With DFT (r2SCAN), we obtain for the (010) surface of SrYAlTiO<sub>6</sub> [Pc] a VBM depth below vacuum of 6.0 eV.

With r2SCAN+rVV10, we obtain for LaTiN<sub>2</sub> [P4/nmm] a formation enthalpy of -1.7 eV/atom.

With r2SCAN+rVV10, we obtain for La<sub>4</sub>Be<sub>5</sub>B<sub>11</sub>O<sub>27</sub>F [P1] an energy relative to competing phases of 19 meV per atom.

Calculations on MgRu<sub>2</sub>Ir<sub>3</sub> [Pmn2<sub>1</sub>] with DFT (r2SCAN) yield a bulk modulus K of 282 GPa.

Calculations on YAu<sub>8</sub>Sc<sub>7</sub>S<sub>16</sub> [R-3m] with r2SCANh, of the electrons alone, at long wavelengths yield a birefringence of 0.359 and a real part of the refractive index of 2.530.

Calculations on nickel oxide [Fm-3m] (temperature: 300) with r2SCAN+U (remark: without scattering by spins) yield a largest eigenvalue of κ<sub>lat</sub> (r2SCAN+U, phonon BTE, T = 300 K) of 42.05 W/m-K, an average κ<sub>L</sub> at room temperature without isotope scattering (r2SCAN+U, phonon BTE) of 43.74 W/m-K, a BTE-calculated LTC along the a axis at room temperature using r2SCAN+U of 42.05 W/m-K, a lattice thermal conductivity along the b axis at room temperature (BTE, r2SCAN+U) of 42.05 W/m-K and a c-axis lattice thermal conductivity at room temperature from the Boltzmann transport equation with r2SCAN+U of 42.05 W/m-K. As measured, it has a thermal conductivity of 20 W/(m K) (ceramic, 300 K, 11.5% porosity) and a thermal conductivity of 30 W/(m K) (300 K).

Calculations on vaterite lutetium borate [C2/c] with DFT (r2SCAN) yield a shear modulus of 109 GPa and a Young's modulus (Y) of 275 GPa.

Calculations on SrMo2O7 [P21/c] with DFT (r2SCAN) yield a formation enthalpy of -2.5 eV/atom.